Calculated properties

lead zinc sulfide PbZnS2 (P3m1, #156) by rev-vdW-DF2 => ΔH_f -0.61 eV per atom
GaB5N5P (P3m1) by rVV10 => ΔH_f -0.39 eV per atom
magnesium cadmium zinc telluride MgCd2Zn5Te8 (P3m1, #156) by DFT-PBEsol (remark: doubtful: it includes the strain energy of another functional's geometry) => ΔH_f -0.41 eV per atom
NiPt7Ge3Si5 (Pm, #6) by DFT-PBEsol => ΔH_f -0.63 eV per atom
ordered CdS0.2Se0.8 (Immm, #71) by DFT-PBEsol => ΔH_f -0.48 eV per atom
In3GaSb4 (Pm) by DFT-PBE => ΔH_f -0.11 eV per atom
CdHgCl2Br2 (P21/m), P21/m order with 67% unlike pairs by PET-OMAD-S+D3(BJ) (machine-learned potential) => ΔH_f -0.90 eV per atom
intermetallic LaIr3Pb2 (P6/mmm, #191) by optB86b-vdW => ΔH_f 0.02 eV per atom
Ga6PAs5 (P3m1, #156) by MACE-MPA-0 (machine-learned potential) => ΔH_f -0.36 eV per atom
intermetallic Mn2Fe3 (Fmmm, #69) by MACE-MPA-0 (machine-learned potential) => ΔH_f 0.06 eV per atom
intermetallic Sc6Mn16Pd7 (Fm-3m, #225) by DFT-PBE => ΔH_f -0.07 eV per atom
Si5C3Ge2 (R3m) by DFT-PBE => ΔH_f 0.14 eV per atom
GaIn2P2Sb (Imm2, #44) by DFT (r2SCAN) => ΔH_f -0.33 eV per atom
intermetallic Cr4MnIn (P63mc, #186) by DFT-PBE => ΔH_f 0.31 eV per atom
lead zirconium hafnium oxide Pb2ZrHfO6 (P4mm, #99) by MACE-MPA-0 (machine-learned potential) => ΔH_f -2.65 eV per atom
BiTeI (P63mc, #186) by DFT (r2SCAN) (remark: doubtful: it includes the strain energy of another functional's geometry) => ΔH_f -0.49 eV per atom; vs experimental value: BiTeI (P3m1): formation enthalpy -82.58 kJ/mol, or -0.2853 eV/atom (298 K, EMF data of Aliev and Babanly 2008)